DFT results

* gaseous Ti(OMe)4(OH2)⁻, doublet, in loosely held pieces, anion of: aquatetramethoxotitanium: ωB97X-D3(BJ) shortest Ti-O distance 1.900 Å
* RuAl (space group Pm3̄m), CsCl type structure: DFT-r2SCAN volume 13 Å³/atom [expt.: volume 13.39 Å³/atom (diffraction)]
* Si-terminated TiSi(210) (lattice constants b < c < a) with adsorbed SiBr₃CH₃: rev-vdW-DF2 zero-point energy change on adsorption 0 eV, net Bader charge on the adsorbate -0.09 e, work function change on adsorption (one adsorbate per 0.97 nm²) -0.57 eV, highest harmonic wavenumber of the adsorbate 3031 cm-1
* rearranged form of bare C54-TiSi2(001), after adsorbing 23.0 H per nm², reaction 1/2 H2(g) → H(surface), 1.57 nm² cell: r²SCAN+rVV10 (remark: not checked against measurements; a rebuilt layer, which a real surface needn't reach) mean reaction energy (from zero up to this coverage) -0.14 eV, mean reaction energy (from 15.3 per nm² up to this coverage) -0.05 eV
* gas-phase dissociative attachment (e + MnO(OH)₂ → OH + MnO(OH)⁻): CCSD(T)//ωB97X-D3(BJ) (remark: not checked against measurements; some of this molecule's thresholds have a large triples correction; spin-contaminated) thermochemical threshold energy at 0 K 1.31 eV
* clean (100) surface of TiN, reaction MoCp2H2 → MoH2(C5H5)* + C5H5* (MoCp2H2 = bis(cyclopentadienyl)dihydridomolybdenum) at a full inhibitor layer of bis(dimethylamino)dimethylsilane (bound by SiMe2(NMe2)2 → SiC4H12N* + C2H6N*; 1.1 per nm²), less one molecule per cell,, 1.78 nm² cell, gas at 10 Pa: transition-state theory on optB88-vdW//r²SCAN+rVV10 (remark: not checked against measurements; a spectator ligand has slipped on or left its metal; an unconfirmed saddle; its electronic state is in doubt; with estimated vibrations) Arrhenius activation energy of the reaction from the adsorbed state (250 °C) 1.54 eV, log10 of the rate constant of the reaction from the adsorbed state in s⁻¹ (250 °C) -1.7, log10 of the reverse rate constant in s⁻¹ (250 °C) -4.4, log10 of the reaction probability per collision (250 °C) -0.5
* gas-phase reaction CO2 → CO + O: PBE0-D3(BJ) (remark: not checked against measurements) reaction enthalpy at 298 K 557.3 kJ/mol, reaction entropy at 298 K and 1 bar 145 J/(mol K)
* thermally activated (plasma-free) ALD of Mo₃Si on Mo₃Si(110) with Si termination, half-cycles in the order MoI₄, Si₂H₆, doses: 10 Pa for 2 s then 100 Pa for 10 s, with 5 s purges: a mean-field microkinetic model on rev-vdW-DF2 (worse than guessing on published processes) (remark: this model missed its lab check; growth from the precursor alone may be false; some by-products' volatility is assumed; by-products leave only because the model's crowding weakens their binding; unlimited, CVD-like growth from an endless supply of gas, off the film's composition, with solid MoI2 favoured) net Mo growth per cycle (300 °C) 320 atoms/nm², net Si growth per cycle (300 °C) 640 atoms/nm²
* Hf–Os pair (neutral atoms, isolated), lowest electronic state found: scalar-relativistic r²SCAN energy of the next electron configuration found above the lowest (1.6 Å apart) 0.82 eV, energy of the next electron configuration found above the lowest (2 Å apart) 0.39 eV
* In-Ga-Zn oxide (amorphous, 2:3:1 metal atomic ratio), H on metal at an O vacancy holding one H (charge +1): DFT-r2SCAN (remark: such values missed their lab check, which had only other elements; a learned potential made the glass; some sites include a lasting rearrangement of the glass) size of the quadrupole coupling C_Q of ²H (mean over 6 sites) 0.078 MHz, size of the quadrupole coupling C_Q of ²H (lowest of 6 sites) 0.062 MHz, size of the quadrupole coupling C_Q of ²H (highest of 6 sites) 0.100 MHz, scatter (1σ) of the size of the quadrupole coupling C_Q of ²H (over 6 sites) 0.016 MHz
* NH₂/NH-terminated amorphous Si₃N₄ (4.3 NH₂/nm², 4.3 NH/nm²), reaction [C4H8O]* + Ru(PhEt)(Et-chd) → [C4H8O]Ru(PhEt)* + Et-chd (Ru(PhEt)(Et-chd) = (1-ethyl-1,4-cyclohexadiene)(ethylbenzene)ruthenium) at a full inhibitor layer of butanal (bound by butanal → C4H8O*; 0.9 per nm²), 1.16 nm² cell: rev-vdW-DF2//r²SCAN+rVV10 (remark: not checked against measurements; a spectator ligand has slipped on or left its metal; from a constrained structure, not a true saddle; its edge-sharing tetrahedra may be unusually reactive; one patch of a glass that a learned potential made; the constraint may raise the top; the slab has a lower form) transition-state energy (relative to the separated reactants) 2.73 eV, activation barrier (from the adsorbed state) 3.66 eV
* adsorbate-free AlN(101̄0), etch step NF3(g) → 3 F (each on 1 Al) + N (on 1 Al and 1 N) (NF3 breaking its N-F bond), 0.93 nm² cell: HSE06-D3(BJ)//r²SCAN+rVV10 (remark: not checked against measurements) adsorption energy before reaction (negative if bound) -0.47 eV, reaction energy (from the separated reactants to the product) -10.34 eV
* gaseous HfCp2⁻, quartet, anion of: bis(cyclopentadienyl)hafnium: r²SCAN-D4//ωB97X-D3(BJ) (remark: more diffuse functions might bind the anion more) electronic energy of the doublet relative to the quartet 0.24 eV
* wurtzite GaN containing 8.33 at.% scandium relative to total cations, (0001) film at +2% biaxial strain, one quasi-random Ga44Sc4N48 cell: DFT-r2SCAN (remark: not checked against measurements) static permittivity perpendicular to c (at fixed strain) 10.53, static permittivity along c (at fixed strain) 11.65
* silanol-terminated SiO₂ (α-cristobalite, (101) face) with 4.9 single ≡Si–OH sites per nm², Si atom (in a molecule with no bond to the surface; bonded to 3 H and N) of intact adsorbed SiH3(NiPr2), coverage 0.61 per nm²: r²SCAN ΔSCF on r²SCAN+rVV10 geometries (remark: not checked against measurements) core-level Si 2p3/2 binding-energy shift (relative to Si bonded to 3 H and N in gaseous SiH3(NiPr2)) 0.33 eV, initial-state part of the Si 2p3/2 shift (relative to Si bonded to 3 H and N in gaseous SiH3(NiPr2)) 0.96 eV, final-state (screening) part of the Si 2p3/2 shift (relative to Si bonded to 3 H and N in gaseous SiH3(NiPr2)) -0.63 eV
* aqueous [CeF2(OH)(H2O)3], octahedral, doublet: ωB97M-V/SMD//B3LYP-D4 with 12 explicit outer waters total intrinsic atomic orbital charge on the outer waters -0.08 e
* SnOBr⁻ formation by electron attachment to gas-phase SnOBr₂ with loss of a neutral bromine atom: CCSD(T)//ωB97X-D3(BJ) (remark: not checked against measurements) thermochemical threshold energy at 0 K -1.01 eV
* Ti-doped tetragonal HfO₂ (P42/nmc) with 18.8% of the cation sites substituted, stress-free, one quasi-random Hf26Ti6O64 cell: DFT-PBEsol (remark: the same calculation in r2SCAN+rVV10 missed its lab check; the tetragonal cell is distorted, and is tetragonal only on average) energy relative to the polar Pca21 phase 26.4 meV per formula unit
* t-phase HfO₂ (P42/nmc) with 12.5% Sc (cation-site basis) and 3.12% compensating O vacancies (O-site basis), clamped to the polar phase's (111) plane at +2% biaxial strain, in its own lowest orientation, one quasi-random Hf28Sc4O62 cell: r²SCAN+rVV10 (remark: this method missed its lab check; the tetragonal cell is distorted, and is tetragonal only on average) mean static permittivity (at fixed strain) 25.6, static permittivity normal to the film (at fixed strain, with its fourfold axis at about 55° to the film's normal) 22.3, lowest principal static permittivity (at fixed strain) 19.3, middle principal static permittivity (at fixed strain) 27.3, highest principal static permittivity (at fixed strain) 30.3
* InF₃(011̄2), reaction In* + 3 F* + HBr(g) → In vacancy + InF2Br(g) + HF(g) at a top In atom (originally bonded to 6 F), 1.17 nm² cell: r²SCAN+rVV10 (remark: this method missed its lab check on which materials etch) overall reaction energy per atom removed 4.19 eV
* second intermediate in the aqueous cleavage of the Sn-O bond of Sn(OH)3-OSi(OH)3 (a cluster model of a silicate of Sn) by F⁻, 3 further explicit waters, etchant at 1 mol/L, a path on which the metal first binds the new group; at this point: with the bond whole and a new group other than water on the metal: ωB97M-V/SMD//B3LYP-D4 Sn-O Wiberg bond order (bond to the leaving group) 0.24, intrinsic atomic orbital charge on the central Sn 1.97 e, intrinsic atomic orbital charge on the leaving O -0.88 e, Sn-F Wiberg bond order (new bond) 0.45
* reaction H₂* + Cl* → HCl* + H* on Ni/Si-terminated NiSi(111): optB88-vdW//rev-vdW-DF2 (remark: the same calculation in rev-vdW-DF2 missed its lab check) activation barrier from the separately adsorbed reactants 1.28 eV
* reaction MoO₂F₂* + H* → MoO₂F* + HF* on Mo(110) precovered with 10.7 H per nm², 1.12 nm² cell: rev-vdW-DF2 (remark: this method missed its lab check on clean surfaces' barriers; the barrier may be too high, as the path starts above the reactants' lowest state; only an estimate, as no saddle converged) activation barrier from the separately adsorbed reactants 1.93 eV
* thermal ALD of rhodium on Rh(111) from (1,5-cyclooctadiene)(cyclopentadienyl)rhodium and HCHO, doses: 10 Pa for 2 s then 100 Pa for 10 s, with 5 s purges, cod: 1,5-cyclooctadiene: a mean-field microkinetic model on rev-vdW-DF2 (worse than guessing on published processes) (remark: this model missed its lab check; the model has no sink for the precursor's carbon, so any that stays limits growth; no growth of Rh, with solid C favoured; that may be false, as this functional puts deposition too far uphill) net Rh growth per cycle (100 °C) 0.00 atoms/nm², net Rh growth per cycle (200 °C) 0.00 atoms/nm², net Rh growth per cycle (300 °C) 0.00 atoms/nm², net Rh growth per cycle (400 °C) 0.00 atoms/nm²